{"formula": "Sc2OSSe", "sg": "P63mc", "xc": "PBEsol", "remark": "doubtful", "average high-frequency dielectric constant": 9.617}
{"formula": "AlAu", "sg": "Pnma", "xc": "PBEsol", "a-axis lattice constant [Å]": 6.181, "unit-cell parameter b [Å]": 3.527, "lattice parameter c [Å]": 6.292, "calculated density [g/cm³]": 10.85, "average nearest-neighbor distance [Å]": 2.597, "shortest interatomic distance d_min [Å]": 2.597, "measured": "AlAu (monoclinic B31, P21/m): density 10.7 g/cm³"}
{"formula": "Ga2SeS", "case": "S_{Se}⁰ center in a sheet, 32-atom supercell", "xc": "HSE06", "valence band maximum below the vacuum level [eV]": 6.5}
{"formula": "CdTeMoO6", "sg": "P-421m", "case": "two-dimensional structure, thickness of 2 layers", "xc": "HSE06@PBE", "computed VBM–CBM gap [eV]": 4.5, "measured": "bulk CdTeMoO6 (tetragonal, P-421m): band gap 3.59 eV"}
{"formula": "Mo2WTaSe8", "sg": "Pmm2", "xc": "rVV10", "remark": "doubtful", "density of states within about 0.4 eV of the Fermi energy [states/eV per atom]": 0.257}
{"formula": "Zn2SSe", "sg": "P-4m2", "case": "neutral Se vacancy, under -1% of biaxial strain in the (001) plane, 32-atom cell", "xc": "PBE", "mean outward relaxation of the nearest neighbours around the defect [Å]": -0.149, "max. displacement of host atoms [Å]": 0.696}
{"formula": "alpha-WO3", "sg": "P4/nmm", "xc": "SevenNet-0 (machine-learned potential)", "volume per atom [Å³ per atom]": 14, "measured": "volume 13.83 Å³/atom (diffraction)"}
{"formula": "ZnSiO3", "sg": "C2/m", "case": "(100) face, 17.6 Å thick", "xc": "PBEsol", "CBM depth below vacuum [eV]": 4.8}
{"formula": "GaScY2N4", "sg": "R3m", "case": "Sn_{Ga} center, 1 out of 4", "xc": "PBEsol", "substitutional energy [eV]": 0.5}
{"formula": "Ga4P2AsSb", "sg": "R3m", "case": "(11-20) face, 6.1 Å thick", "xc": "MACE-MPA-0 (machine-learned potential)", "surface energy σ [J m-2]": 0.5}
{"formula": "Zn2Mg2SiGeS8", "sg": "C2/m", "case": "Ga_{Ge} center, 1 out of 4", "xc": "r²SCAN", "a-axis lattice constant [Å]": 12.59, "unit-cell parameter b [Å]": 7.188, "lattice parameter c [Å]": 7.223, "average distance from the dopant site to its 6 nearest neighbors [Å]": 2.486, "change in average atomic volume [%]": -0.103}
{"formula": "HgCdTe2", "sg": "P-4m2", "case": "Bi_{Cd} center, 1 out of 8", "xc": "r²SCAN", "remark": "doubtful", "substitutional energy [eV]": 2.1}
{"formula": "WTaS2Se2", "sg": "P3m1", "case": "P_{S} center (next to 3 W), 1 out of 8", "xc": "PET-OMat-S (machine-learned potential)", "remark": "doubtful: it includes the strain energy of another functional's geometry", "substitutional energy [eV]": 1.3}
{"formula": "In4P2AsSb", "sg": "Cm", "xc": "PBEsol", "volume per atom [Å³ per atom]": 28}
{"formula": "zinc-blende GaP", "case": "Ge_{P} center, 1 out of 16", "xc": "PBEsol", "a-axis lattice constant [Å]": 5.451, "average distance from the dopant site to its 4 nearest neighbors [Å]": 2.395, "change in average atomic volume [%]": 0.787}
{"formula": "Al6As5P", "sg": "Cm", "xc": "PBEsol", "remark": "doubtful: it includes the strain energy of another functional's geometry", "ΔHf [eV atom⁻¹]": -0.5}